Calculated properties

CsCd2ScBr8 in C2/m by r²SCAN+rVV10 -> conduction-band density-of-states effective mass 1.8 m₀, conduction-band effective DOS at 300 K 6.2e+19 cm⁻³, energy of the next conduction band above the lowest one 0.40 eV, effective mass of a hole (m*h) 2.2 m₀, mdh* 2.9 m₀, valence-band effective DOS at 300 K 1.3e+20 cm⁻³
FeSn2V3(PO4)6 in P1 by r²SCAN+U -> conduction-band density-of-states effective mass 9.9 m₀, conduction-band effective DOS at 300 K 7.8e+20 cm⁻³, ΔE to next CB (same spin) 0.01 eV, mdh* 15 m₀, valence-band effective DOS at 300 K 1.5e+21 cm⁻³, spacing between the uppermost valence band and the next one of like spin 0.07 eV
P2Te2S9 in Cc by r²SCAN+rVV10 -> conduction-band density-of-states effective mass 3.4 m₀, conduction-band effective DOS at 300 K 1.5e+20 cm⁻³, energy of the next conduction band above the lowest one 0.03 eV, effective mass of a hole (m*h) 2.6 m₀, mdh* 4.7 m₀, valence-band effective DOS at 300 K 2.6e+20 cm⁻³
La2ZnTi2O8 in P-4m2 by r2SCAN -> conduction-band density-of-states effective mass 2.6 m₀, conduction-band effective DOS at 300 K 1e+20 cm⁻³, energy of the next conduction band above the lowest one 0.00 eV, effective mass of a hole (m*h) 2.3 m₀, mdh* 4.8 m₀, valence-band effective DOS at 300 K 2.6e+20 cm⁻³
C2H6N4O in P2_1/c by r²SCAN+rVV10 -> conduction-band density-of-states effective mass 2.8 m₀, conduction-band effective DOS at 300 K 1.2e+20 cm⁻³, energy of the next conduction band above the lowest one 0.08 eV, effective mass of a hole (m*h) 4.0 m₀, mdh* 5.6 m₀, valence-band effective DOS at 300 K 3.3e+20 cm⁻³
C25H32N2O7 in P1 by r²SCAN+rVV10 -> conduction-band density-of-states effective mass 17 m₀, conduction-band effective DOS at 300 K 1.8e+21 cm⁻³, energy of the next conduction band above the lowest one 0.17 eV, mdh* 17 m₀, valence-band effective DOS at 300 K 1.8e+21 cm⁻³, splitting of the top two valence bands 0.11 eV
Rb3NpO4(OH)2·3H2O in C2/c by r2SCAN -> conduction-band density-of-states effective mass 42 m₀, conduction-band effective DOS at 300 K 6.9e+21 cm⁻³, energy of the next conduction band above the lowest one 0.00 eV, effective mass of a hole (m*h) 18 m₀, mdh* 16 m₀, valence-band effective DOS at 300 K 1.7e+21 cm⁻³
ε-GaTe by r²SCAN+rVV10 -> conduction-band density-of-states effective mass 1.4 m₀, conduction-band effective DOS at 300 K 4.2e+19 cm⁻³, energy of the next conduction band above the lowest one 0.05 eV, effective mass of a hole (m*h) 0.28 m₀, mdh* 0.44 m₀, valence-band effective DOS at 300 K 7.3e+18 cm⁻³ [observed: GaTe (C2/m): hole mass = 0.6 m_e (single crystal, density-of-states mass from a fit to Hall data)]
Ca3Ga2P4 in Pnnm by r2SCAN -> conduction-band density-of-states effective mass 0.76 m₀, conduction-band effective DOS at 300 K 1.7e+19 cm⁻³, energy of the next conduction band above the lowest one 0.00 eV, effective mass of a hole (m*h) 0.49 m₀, mdh* 0.73 m₀, valence-band effective DOS at 300 K 1.6e+19 cm⁻³
BaSrNb4O12 in P4/mmm by r2SCAN -> conduction-band density-of-states effective mass 1.7 m₀, conduction-band effective DOS at 300 K 5.7e+19 cm⁻³, energy of the next conduction band above the lowest one 0.00 eV, effective mass of a hole (m*h) 2.2 m₀, mdh* 8.6 m₀, valence-band effective DOS at 300 K 6.3e+20 cm⁻³
C6H12CaO14P2 in P-1 by r²SCAN+rVV10 -> conduction-band density-of-states effective mass 4.5 m₀, conduction-band effective DOS at 300 K 2.4e+20 cm⁻³, energy of the next conduction band above the lowest one 0.37 eV, effective mass of a hole (m*h) 27 m₀, mdh* 20 m₀, valence-band effective DOS at 300 K 2.2e+21 cm⁻³
Cs5NbS4Br2 in Amm2 by r²SCAN+rVV10 -> conduction-band density-of-states effective mass 2.2 m₀, conduction-band effective DOS at 300 K 8e+19 cm⁻³, energy of the next conduction band above the lowest one 0.02 eV, effective mass of a hole (m*h) 4.3 m₀, mdh* 10 m₀, valence-band effective DOS at 300 K 8.1e+20 cm⁻³